{"compound": "Ba3TiTa4O15", "space_group": "Pc", "method": "hybrid DFT (HSE06)", "calculated smallest direct band-gap energy Eg,dir [eV]": 4.46, "calculated energy gap including spin-orbit interaction [eV]": 3.85, "calculated SOC-corrected minimum direct gap [eV]": 4.39}
{"compound": "NaNiP3O9", "space_group": "R3", "method": "hybrid DFT (HSE06)", "calculated smallest direct band-gap energy Eg,dir [eV]": 6.22}
{"compound": "Cs6NpO6", "space_group": "R-3", "method": "hybrid DFT (HSE06)", "calculated smallest direct band-gap energy Eg,dir [eV]": 3.59}
{"compound": "BiSe2", "space_group": "C2/m", "method": "hybrid DFT (HSE06)", "calculated smallest direct band-gap energy Eg,dir [eV]": 0.82, "calculated energy gap including spin-orbit interaction [eV]": 0.33, "calculated SOC-corrected minimum direct gap [eV]": 0.69}
{"compound": "TlInNpCl6", "space_group": "P42nm", "method": "hybrid DFT (HSE06)", "calculated smallest direct band-gap energy Eg,dir [eV]": 2.15}
{"compound": "CaFeAmO4", "space_group": "Cmc21", "method": "hybrid DFT (HSE06)", "calculated smallest direct band-gap energy Eg,dir [eV]": 2.82}
{"compound": "CdZn3S4", "space_group": "P-43m", "method": "GW (G0W0@r2SCAN)", "calculated smallest direct band-gap energy Eg,dir [eV]": 3.21, "quasiparticle weight at the valence band maximum": 0.78, "spectral weight of the quasiparticle peak at the CBM": 0.81, "calculated energy gap including spin-orbit interaction [eV]": 3.20, "calculated SOC-corrected minimum direct gap [eV]": 3.20, "experiment": "Cd0.25Zn0.75S (alloy, P63mc): band gap = 3.2 eV (film, optical absorption)"}
{"compound": "Rb3NaCu2Cl8", "space_group": "C2/m", "method": "hybrid DFT (HSE06)", "calculated smallest direct band-gap energy Eg,dir [eV]": 2.33}